First-principles data

r²SCAN run on RbAgO in I4/mmm, -0.5% biaxial strain in the (100) plane finished: atomic volume = 24 Å3/atom; vs experimental value: unstrained RbAgO (I4/mmm): volume = 23.74 Å³/atom (diffraction)
SevenNet-0 (machine-learned potential) run on Zn5Se3Te2 in Imm2 finished: atomic volume = 26 Å3/atom
GGA-PBEsol run on Ta2NbVC3 in R3m, at 10 GPa finished: atomic volume = 11 Å3/atom
GGA-PBE run on Sc2TaNbO8 in P2, -1.5% uniaxial strain along [001] finished: atomic volume = 12 Å3/atom
PET-OMat-S (machine-learned potential) run on PtPd2NiGe4 in Pm, -0.5% biaxial strain in the (001) plane finished: atomic volume = 16 Å3/atom
MACE-MPA-0 (machine-learned potential) run on Al2B3N2P3 in Cm, -1.5% uniaxial strain along [010] finished: atomic volume = 12 Å3/atom
DFT-LDA run on SrTiO3 in R3m, +1.5% biaxial strain in the (11-20) plane finished: atomic volume = 12 Å3/atom; vs experimental value: unstrained SrTiO3 (Pm-3m): volume = 11.91 Å³/atom (diffraction)
GGA-PBE run on CdHg5S6 in Pm, -0.75% biaxial strain in the (001) plane finished: atomic volume = 27 Å3/atom
SCAN run on rock-salt HfN, +3% biaxial strain in the (001) plane finished: atomic volume = 12 Å3/atom; vs experimental value: unstrained HfN (Fm-3m): volume = 11.53 Å³/atom (diffraction)
DFT-LDA run on LiBiZr2O6 in C2/m finished: atomic volume = 13 Å3/atom
GGA-PBE run on Ni9Ga3C in P4/mmm, +0.75% biaxial strain in the (001) plane finished: atomic volume = 11 Å3/atom
MACE-MPA-0 (machine-learned potential) run on BVSi2 in R3m, at 8 GPa finished: atomic volume = 11 Å3/atom
GGA-PBE run on Ba2ZrTiO6 in Pmm2 finished: atomic volume = 14 Å3/atom
revTPSS run on cubic BaF2 in Fm-3m, -3% biaxial strain in the (110) plane finished: atomic volume = 20 Å3/atom; vs experimental value: unstrained BaF2 (Fm-3m): volume = 19.86 Å³/atom (diffraction)
GGA-PBE run on WZ InAs finished: atomic volume = 29 Å3/atom; vs experimental value: InAs (F-43m): volume = 27.79 Å³/atom (diffraction)
rev-vdW-DF2 run on TaPt2S6 in C2/m finished: atomic volume = 19 Å3/atom